{"compound": "β-BiI", "method": "PBE+D3(BJ)", "shortest I–neighbor distance in the first coordination shell [Å]": 3.112, "distance from I to its farthest first-shell neighbor [Å]": 3.128}
{"compound": "Ta3Mo3N4", "space_group": "P4mm", "system": "+6.75% shear strain between [110] and [001]", "method": "DFT-PBE", "density of electronic states g(E) within roughly 0.2 eV on either side of the Fermi level [states/eV per atom]": 0.330, "E_strain [meV/atom]": 22.33, "shear component of the stress tensor [GPa]": 9.060}
{"compound": "CuTaO3", "space_group": "Cmcm", "method": "DFT-PBEsol", "average volume per atom [A^3/atom]": 15}
{"compound": "ordered CuZnAs₀.₂₅P₀.₇₅", "space_group": "P-43m, no. 215", "system": "(001) in-plane biaxial strain of +1.5%", "method": "r²SCAN+rVV10", "average volume per atom [A^3/atom]": 15}
{"compound": "ordered NiGe₀.₃₇₅Si₀.₆₂₅", "space_group": "Pm, no. 6", "system": "(001) in-plane biaxial strain of -2.25%", "method": "DFT-PBEsol", "distance from Si to its farthest first-shell neighbor [Å]": 2.667, "(001) out-of-plane strain [%]": 2.472}
{"compound": "PtPdGeSi", "space_group": "Pm, no. 6", "method": "PET-OMat-S (machine-learned potential)", "isotropic shear modulus μ (Hill approximation) [GPa]": 49.53, "polycrystalline Young's modulus (Hill) [GPa]": 133.3}
{"compound": "AlIn3Sb2As2", "space_group": "Pm", "method": "DFT-r2SCAN", "computed smallest valence-to-conduction band gap at the same k-point [eV]": 0.327}
{"compound": "TiGeSi", "space_group": "F222", "system": "+1.5% uniaxial strain along [001]", "method": "DFT-PBE", "length of lattice vector a [Å]": 4.915, "unit cell dimension b [Å]": 8.463, "cell length c [Å]": 8.830, "ρ_calc [g/cm³]": 5.373, "mean nearest-neighbour (NN) spacing [Å]": 2.620, "shortest Si–neighbor distance in the first coordination shell [Å]": 2.616}
{"compound": "Al4B4N5As3", "space_group": "P3m1", "method": "DFT-r2SCAN", "remark": "doubtful: it includes the strain energy of another functional's geometry", "ΔH_f [eV atom⁻¹]": -0.4}
{"compound": "Ru₅Co₃Ni₂", "space_group": "Cmmm, no. 65", "method": "MACE-MPA-0 (machine-learned potential)", "isotropic shear modulus μ (Hill approximation) [GPa]": 133.0, "polycrystalline Young's modulus (Hill) [GPa]": 341.0}
{"compound": "HfZr₂O₆", "space_group": "C2, no. 5", "method": "DFT-PBEsol", "computed energy band gap [eV]": 4.6}
{"compound": "HfPtS₂Se₂", "space_group": "Imm2, no. 44", "method": "DFT-PBEsol", "average volume per atom [A^3/atom]": 21}
{"compound": "ScAl2B5As8", "space_group": "Cm", "method": "DFT-r2SCAN", "mean first-shell distance at the As site [Å]": 2.210}
{"compound": "Cd₆S₅Se", "space_group": "P-4m2, no. 115", "method": "DFT-PBEsol", "incompressibility [GPa]": 60}
{"compound": "ordered W₀.₅Mo₀.₅SSe", "space_group": "P3m1, no. 156", "system": "+2% uniaxial strain parallel to [11-20]", "method": "GLLB-SC", "remark": "doubtful", "average electron effective mass [m0]": 0.57}
{"compound": "TaWCN", "space_group": "P3m1", "method": "DFT-PBE", "ρ_calc [g/cm³]": 15.01, "mean nearest-neighbour (NN) spacing [Å]": 2.214, "length of lattice vector a [Å]": 2.925, "cell length c [Å]": 5.832, "average distance from the W site to its 6 nearest neighbors [Å]": 2.214}
{"compound": "WTiSe₃Te", "system": "free-standing 2D crystal, biaxially strained in plane by +0.75%", "method": "DFT-PBEsol", "density of electronic states g(E) within roughly 0.2 eV on either side of the Fermi level [states/eV per atom]": 0.572}
{"compound": "wurtzite BN", "system": "at 4 GPa", "method": "DFT (LDA)", "computed smallest valence-to-conduction band gap at the same k-point [eV]": 8.314, "measured": "BN (hexagonal (layered), P63/mmc): smallest direct gap = 6.42 eV (film, 300 K, photocurrent excitation spectroscopy)"}
{"compound": "ZrTi3N4", "space_group": "R-3m", "system": "+1.6% biaxial strain in the (0001) plane", "method": "DFT-PBEsol", "(0001) out-of-plane strain [%]": -1.216}
{"compound": "TiPt₂NiSi₄", "space_group": "Pm, no. 6", "system": "+2.25% uniaxial strain parallel to [010]", "method": "DFT-PBE", "average volume per atom [A^3/atom]": 15}
{"compound": "ordered Ta₀.₇₅Nb₀.₂₅N", "space_group": "C2/c, no. 15", "method": "DFT-PBE", "remark": "doubtful: it includes the strain energy of another functional's geometry", "ΔH_f [eV atom⁻¹]": -1.1}
{"compound": "Ti₃Al₄", "space_group": "C2/m, no. 12", "method": "DFT-PBEsol", "ΔH_f [eV atom⁻¹]": -0.3}
{"compound": "ordered GaP₀.₅Sb₀.₅", "space_group": "R3m, no. 160", "system": "(0001) in-plane biaxial strain of -1%", "method": "DFT-r2SCAN", "(0001) out-of-plane strain [%]": 0.428}
{"compound": "BaSrTi2O6", "space_group": "R3m", "system": "+1% biaxial strain in the (0001) plane", "method": "rigid-ion Morse (force field)", "remark": "doubtful", "E_strain [meV/atom]": 2.893, "average in-plane stress (σ_xx + σ_yy)/2 (tensile > 0) [GPa]": 3.632}